| Compound | Symmetry | Case | experiment | Theory | Remark | Result |
|---|---|---|---|---|---|---|
| YInSiMoS₈ | I4̄m2 | - | - | PET-MAD-S 1.6 (machine-learned potential) | - | elastic constant C11 64.94 GPa; elastic constant C12 28.39 GPa; elastic constant C13 47.32 GPa; elastic constant C33 136.9 GPa; elastic constant C44 -15.33 GPa |
| dilithium carbonate | P6₃/mmc | - | Li2CO3 (C2/c): optical gap = 7.5 eV (roughly, between 7.1 and 7.6 eV by the onset's assumed shape, at 295 K, by reflection electron energy loss spectroscopy) | HSE06@PBE | - | theoretical VBM–CBM gap 5.9 eV |
| NiIr | Pm-3m | at 1.5 GPa | - | GGA-PBE | - | volume 13 Å³ per atom |
| PbB₂GeO₆ | R3̄ | -1.5% (0001) biaxial strain, out-of-plane dimension fixed | - | GGA-PBEsol | - | theoretical VBM–CBM gap 3.5 eV |
| tetragonal zinc difluoride | - | - | - | r²SCAN | - | conduction-band effective mass 0.45 mₑ |
| wurtzite GaAs | P63mc | - | GaAs (F-43m): volume = 22.59 Å³/atom (diffraction) | GGA-PBEsol | - | volume 23 Å³ per atom |
| Al3NP2 | I-4m2 | - | - | GGA-PBE | - | lowest zone-centre optic mode frequency (negative when imaginary) 128.5 1/cm |
| W₂Mo₂SSe₇ | P3m1 | - | - | GFN1-xTB (tight binding) | doubtful: it relaxed to a cell whose proportions differ from the given one's by over 8% | volume 19 Å³ per atom |
| Lu₄AlNbO₁₀ | Cc | +1.5% (001) biaxial strain | - | MACE-MPA-0 (machine-learned potential) | - | volume 15 Å³ per atom |
| MgZnO₂ | R3̄m | uniaxial ε_[0001] = +2.4%, ε_⊥ = 0 | - | r²SCAN | - | hole conductivity effective mass (directional harmonic mean) 1.103 mₑ |
| AgAsF₄ | Cmmm | - | - | GGA-PBEsol | - | enthalpy of formation -1.5 eV/atom |
| Mn₂FeNi₃ | Pmmm | -2% [100] uniaxial strain | - | GGA-PBEsol | - | net magnetic moment μ 1.0 Bohr magnetons per atom |
| chalcopyrite cadmium silicon diarsenide | I4̄2d | - | - | PBE+D3(BJ) | - | volume 24 Å³ per atom |
| Cd2SeTe | R3m | - | - | PBEsol+D3 | doubtful: it includes the strain energy of another functional's geometry | total energy with respect to the R3̄m structure -49.48 meV atom⁻¹ |
| TiFe₆Ge₆ | P6/mmm | - | volume = 13.37 Å³/atom (diffraction) | GGA-PBE | - | volume 14 Å³ per atom |
| SiTi | I4̄m2 | - | - | r²SCAN | - | density of states N(E) averaged over approximately E_F ± 0.2 eV 0.352 states/eV per atom; mean magnitude of the group velocity on the Fermi surface 4.132 10⁵ m/s |
| InGaAl₂O₆ | Cm | - | - | GGA-PBEsol | - | theoretical VBM–CBM gap 2.6 eV |
| WMoS₂Se₂ | Cm | +0.75% (100) biaxial strain | - | LDA | - | hole conductivity effective mass (directional harmonic mean) 0.760 mₑ |
| WTiS4 | Imma | at 20 GPa | - | GFN1-xTB (tight binding) | - | density of states N(E) averaged over approximately E_F ± 0.4 eV 0.717 states/eV per atom |
| rock-salt PbSe | Fm-3m | -2% biaxial strain in the (001) plane | - | GFN1-xTB (tight binding) | - | strain energy per atom 19.78 meV atom⁻¹; average in-plane stress (tensile positive) -6.393 GPa |
| MnSn₃Te₄ | Pm3̄m | - | - | GGA-PBE | not the ground state | bulk elastic modulus 43 GPa |
| Nb3Cr3C4 | P4mm | at 2.5 GPa | - | GGA-PBEsol | doubtful | net magnetic moment μ 0.1 Bohr magnetons per atom |
| c-hafnium dioxide | - | - | HfO2 (P21/c): band gap = 5.9 eV | GW (G0W0 from PBE) | - | theoretical VBM–CBM gap 5.4 eV |
| MgZnF₄ | P4̄2₁m | - | - | PBE0@PBE | - | theoretical minimum direct band gap 8.352 eV |
| cobalt monosilicide | P6₃/mmc | - | - | WC | - | density of states N(E) averaged over approximately E_F ± 0.2 eV 0.492 states/eV per atom; total energy with respect to the P213 structure 254.5 meV atom⁻¹ |
| Cd5S3Se2 | R3m | -1.5% biaxial strain in the (11-20) plane | - | GGA-PBEsol | - | out-of-plane strain normal to (112̄0) 1.746 % |
| Al₂B₃N₅ | R3m | - | - | r²SCAN | - | theoretical VBM–CBM gap 3.4 eV |
| aluminium monoxycarbide | R3m | - | - | SevenNet-l3i5 (machine-learned potential) | - | bulk elastic modulus 148 GPa |
| Ru₄SiPd | P6̄m2 | - | - | GGA-PBE | - | net magnetic moment μ 0.3 Bohr magnetons per atom |
| CaInAs | P3m1 | - | - | GGA-PBE | - | volume 28 Å³ per atom |
| WMoSe₂Te₂ | P3m1 | - | - | optB88-vdW | - | theoretical VBM–CBM gap 0.5 eV |
| cubic perovskite BZO | - | +0.8% [111] uniaxial strain | unstrained BaZrO3 (cubic perovskite, Pm-3m): highest zone-centre phonon = 516 cm⁻¹ (single crystal, infrared reflectivity with Kramers-Kronig analysis) | LDA | without LO-TO splitting | highest optical phonon frequency at Γ 522 1/cm |